Formula	Symmetry	Theory	Volume per atom [Å3/atom]	lab value
FrCdI₃	C2/m, No. 12	GGA-PBEsol	47	-
Bi₂TeSe₃Cl₈	P1, No. 1	HSE06+D3	32	-
VCr₃Al₅	Imm2, No. 44	GGA-PBEsol	14	-
ScCu2Al3	P6/mmm	GGA-PBEsol	15	-
corundum-type In2O3	R-3c	GGA-PBEsol	13	volume = 12.61 Å³/atom (diffraction)
Hf8AlGaGe2B4	Imm2	r²SCAN	17	-
U₄Ir₄GaSn	P4/m, No. 83	MACE-MPA-0 (machine-learned potential)	21	-
Li₂SnF₆	C2/m, No. 12	GGA-PBEsol	11	-
TaCo₂In	Fm3̄m, No. 225	r²SCAN	14	-
Hf₄NiPtSi₆	Fmm2, No. 42	PET-OMat-S (machine-learned potential)	16	-
CsTlK₂S₂	Pmn2₁, No. 31	SevenNet-l3i5 (machine-learned potential)	34	-
cassiterite (SnO₂)	-	r²SCAN	12	volume = 11.92 Å³/atom (diffraction)